Computed values

PBE predicts that PtIrAgCu [P3m1] has an electronic density of states near the Fermi level (within about 0.2 eV) of 1.117 states/eV per atom, an average band velocity magnitude at E$_F$ of 3.039 10⁵ m/s, a DOS spin polarization near E$_F$ of 1.38 %, a maximum site-projected spin moment of 0.297 Bohr magnetons, a direction-averaged Drude plasma frequency of 5.144 eV and an in-plane Drude plasma frequency of 5.495 eV.
HSE06@PBE gives 4H-carborundum (+1% axial strain along [0001] at fixed cross-section) a calculated band-gap energy of 3.10 eV. In the lab, unstrained SiC (4H, P63mc) shows a band gap of 3.2 eV (scanning tunnelling spectroscopy).
PBE+U predicts that Mn3Bi4O6F6 [I-43m] has a cell parameter a of 8.646 angstrom.
LDA gives W [Im-3m] an electronic density of states near the Fermi level (within about 0.2 eV) of 0.473 states/eV per atom, an average band velocity magnitude at E$_F$ of 8.515 10⁵ m/s, a Voigt–Reuss–Hill shear modulus of 157.9 GPa, an E$_{Hill}$ of 411.1 GPa, an elastic stiffness c11 of 582.4 GPa and an elastic stiffness c12 of 226.5 GPa. Experimentally, it has a shear modulus of 150 GPa, a Young's modulus of 410 GPa (bcc), a C11 of 501 GPa (bcc, single crystal, 298 K) and a C12 of 198 GPa (bcc, single crystal, 298 K).
LDA gives In$_2$AsP [P-4m2] an atomic volume of 20.5 Å^3/atom.
rev-vdW-DF2 gives gallium mononitride (GaN) [P6$_3$/mmc] a mass per unit volume of 4.395 g/cc, an average distance from each atom to its closest neighbor of 1.849 angstrom, a cell parameter a of 3.203 angstrom, a unit-cell edge length c of 7.120 angstrom and a Ga-site bond length averaged over the 3 nearest neighbours of 1.849 angstrom. When GaN (P63mc) is measured, the density is 6.095 g/cm³.
RPBE predicts that AuNi$_3$In$_2$ [P-6m2] has a formation energy of -0.13 eV per atom.
PBE gives ScInAl$_2$N$_4$ [P2/m] (+1% biaxial strain parallel to (001)) a longest Al bond length in the first coordination shell of 2.143 angstrom and a lattice strain perpendicular to the (001) planes of -0.352 %.